Simulation summary

PBEsol predicts that cubic O₆Pb₂ScTa (at 3 GPa) has a calculated E_g^dir of 2.477 eV.
r2SCAN gives 2H-GaP (+3% shear strain between [1-100] and [0001]) a calculated E_g^dir of 1.706 eV. Measurements on GaP (P63mc) find a band gap of 2.19 eV (nanostructure, film, 10 K, photoluminescence excitation).
HSE06 gives F₃K₂LiMoO₃ (space group R3) a calculated E_g^dir of 5.684 eV.
PBEsol predicts that CdCu₂Se₂SiTe₂ (space group C2) (-3% uniaxial strain along [001]) has a calculated E_g^dir of 0.328 eV.
HSE06 predicts that corundum-type In₂O₃ (-3% uniaxial strain along [1-100]) has a calculated E_g^dir of 2.745 eV, a ΔE vs. the undeformed cell of 7.663 meV per atom and a tension-positive uniaxial stress of -6.228 GPa. As measured, unstrained In2O3 (cubic bixbyite, Ia-3) has a band gap of 2.7 eV (single crystal, photoemission).
r2SCANh gives GaHg₂LiTe₄ (space group I4̄2m) a calculated E_g^dir of 1.256 eV.
HSE06@PBE predicts that Sr3Ta2O8 (space group R-3m) has a calculated E_g^dir of 5.737 eV.
DD-r2SCANH predicts that Ac2HfN2S2 (space group I4/mmm) (+3% uniaxial strain along [001]) has a calculated E_g^dir of 2.163 eV.
HSE06+D3(BJ) predicts that Ga₅In₃S₃Se₅ (space group P3m1) (-1.5% biaxial strain in the (0001) plane) has a calculated E_g^dir of 2.004 eV.
r2SCAN gives MgNa₂Se₄Si (space group I4̄2m) (on the lattice of MgAg2SiSe4) a calculated E_g^dir of 2.563 eV.
SCAN predicts that Cd2SiGeP3Sb (space group P1) (on the lattice of Cd2SiGeP3As) has a calculated E_g^dir of 0.977 eV.
HSE06 gives Ca₂O₄Pb (space group I4/mmm) a calculated E_g^dir of 3.388 eV and an orientationally averaged effective hole mass (harmonic average) of 0.604 m_e.